We ran SCAN on V<sub>2</sub>ZnMgF<sub>10</sub> in C2 (remark: doubtful: it includes the strain energy of another functional's geometry) and found that its formation energy is -3.20 eV/atom.
We ran revPBE on ordered Ga<sub>0.8</sub>Al<sub>0.2</sub>P(11-20) in R3m (7.6 Å film) and found that its ionization potential is 5.20 eV.
We ran HSE on La2YScO6 in Cm and found that its calculated band gap is 5.07 eV.
When a two-dimensional structure of GeSb<sub>2</sub>Te<sub>4</sub> in R3m (1 layer) is calculated with rev-vdW-DF2 (remark: doubtful), the ionization potential is 4.76 eV.
We ran r²SCAN on a chlorine atom occupying a tellurium lattice site (Cl<sub>Te</sub>) in zinc-blende CdTe in F-43m (1 in 16) and found that its lattice constant a is 6.557 Å, its mean distance from the doped site to its 4 nearest neighbours is 2.823 Å and its change in volume per atom is -0.043 %.
When PtGe<sub>4</sub>(100) in P4/nbm (12.0 Å film) is calculated with rev-vdW-DF2, the surface energy is 0.96 J/m2.
We ran GGA-PBEsol on PdNbSi(001) in Pnma (11.1 Å film) and found that its mean distance to the nearest neighbour is 2.501 Å, its distance between the film's outermost nuclei is 9.579 Å and its shortest distance between two atoms is 2.405 Å.
We ran vdW-DF on SbBr<sub>3</sub> in C2/m and found that its volume is 38.6 Å³/atom. In experiments on SbBr3 (P212121), the volume is 34.39 Å³/atom (diffraction).
We ran GGA-PBE on ordered InP<sub>0.25</sub>As<sub>0.75</sub> in Pmm2 and found that its volume is 28.8 Å³/atom.
When ordered Ge<sub>0.5</sub>Si<sub>0.5</sub>O<sub>2</sub>(001) in P2<sub>1</sub>/c (4.7 Å film) is calculated with PBE+D3(BJ) (remark: doubtful: it includes the strain energy of another functional's geometry), the surface energy is 1.60 J/m2.
We ran SevenNet-0+D3(BJ) (machine-learned potential) on a neutral vacancy on the aluminum sublattice (V<sub>Al</sub>) in AlGa<sub>2</sub>N<sub>3</sub> in I-4m2 (30-atom cell, from the pure elements) and found that its formation energy is 9.84 eV.
When VCr<sub>2</sub>O<sub>4</sub> in Fd-3m is calculated with PW91, the density of states within about 0.4 eV of the Fermi level is 0.530 states/eV per atom, the spin polarisation near the Fermi level is 47.14 % and the largest spin moment on one atom is 3.077 μB.
We ran SevenNet-l3i5 (machine-learned potential) on Nb<sub>2</sub>LiNaO<sub>6</sub> in R3 and found that its formation energy is -2.44 eV/atom.
When ilmenite-type KSbO<sub>3</sub>(11-20) (11.0 Å film) is calculated with GGA-PBE, the mean distance to the nearest neighbour is 2.121 Å, the distance between the film's outermost nuclei is 10.86 Å and the shortest distance between two atoms is 1.875 Å.
We ran rev-vdW-DF2 on a neutral Se vacancy (next to 3 Bi and 3 Ge) in GeBiSbSe4 in R3m (28-atom cell, from the pure elements) and found that its formation energy is 1.70 eV.
We ran PET-OMat-S (machine-learned potential) on hexagonal close-packed Pd(10-10) (11.8 Å film) and found that its surface energy is 1.28 J/m2. As measured, Pd (fcc, Fm-3m) has a mean surface energy of 2.1 J/m².
When ordered Mg<sub>0.5</sub>Zn<sub>0.5</sub>O(11-20) in P3m1 (8.2 Å film) is calculated with HSE06@PBE, the electron affinity is 3.41 eV.
We ran r2SCAN+rVV10 on a two-dimensional structure of MoSSe in Cm (2 layers) and found that its calculated smallest direct gap is 1.570 eV.
We ran LDA on ZrN in P6<sub>3</sub>/mmc (remark: doubtful) and found that its mean Fermi velocity is 4.802 10⁵ m/s.
When a two-dimensional structure of MoWS<sub>2</sub>Se<sub>2</sub> in Cm (3 layers) is calculated with PBE+D3(BJ) (remark: doubtful), the electron effective mass is 0.69 m_e.
We ran HSE06@PBE on ordered Sn<sub>0.5</sub>Si<sub>0.5</sub>C in P3m1 and found that its calculated band gap is 2.09 eV.
We ran PET-MAD-S 1.6 (machine-learned potential) on Zn substituting for Al in SrAl2Si2 in P-3m1 (1 in 12) and found that its substitution energy is 0.28 eV.
When GaInSSe in R3m is calculated with PBE0@PBE, the calculated smallest direct gap is 1.673 eV.
When CdCsIBr<sub>2</sub> in P4/mmm is calculated with HSE (remark: doubtful: it includes the strain energy of another functional's geometry), the energy of mixing from CsCdBr3 and CsCdI3 in the Pm-3m structure is 8.568 meV/atom.